First-principles data

## Li4BaP2 (R-3m)
DFT (PBEsol) results
calculated smallest valence-to-conduction band gap at the same k-point: 1.296 eV

## Au2ZnSiSe4 (I-4)
SCAN results
remark: doubtful: the gap is so narrow that the bands may be crossed or inverted
calculated smallest valence-to-conduction band gap at the same k-point: 0.115 eV

## Cs2MgI2Cl2 (I4/mmm), -1.5% uniaxial deformation along [100]
DFT-LDA results
calculated smallest valence-to-conduction band gap at the same k-point: 3.234 eV

## AsTaO4 (Cm)
r2SCAN meta-GGA results
calculated smallest valence-to-conduction band gap at the same k-point: 3.281 eV

## SrCaHf2N4 (P4mm), +1.6% biaxial strain in the (001) plane
WC results
calculated smallest valence-to-conduction band gap at the same k-point: 1.440 eV

## PtZnC4N4 (P4_2/mcm)
vdW-DF-cx results
calculated smallest valence-to-conduction band gap at the same k-point: 4.151 eV

## In8P7As (F-43m)
HSE06 hybrid DFT results
calculated smallest valence-to-conduction band gap at the same k-point: 1.224 eV

## AgAlSe2 (P42/m)
HSE06 hybrid DFT results
calculated smallest valence-to-conduction band gap at the same k-point: 3.719 eV
expt.: AgAlSe2 (I-42d): band gap = 2.7 eV (powder, diffuse reflectance)

## Sn4TiS4Se6 (P3m1)
CAM-B3LYP results
calculated smallest valence-to-conduction band gap at the same k-point: 3.659 eV

## Hf2SnS2Se4 (P3m1)
rev-vdW-DF2 results
calculated smallest valence-to-conduction band gap at the same k-point: 1.241 eV

## PbHgS2 (P3m1)
HISS results
calculated smallest valence-to-conduction band gap at the same k-point: 1.601 eV
direction-averaged hole mass m_h (harmonic mean): 0.368 m_e

## Ba2CaWO6 (C2/m), +2% uniaxial strain along [001], other dimensions held
HSE06 hybrid DFT results
calculated smallest valence-to-conduction band gap at the same k-point: 4.326 eV
expt.: unstrained Ba2CaWO6 (I4/m): band gap = 3.6 eV (powder, diffuse reflectance)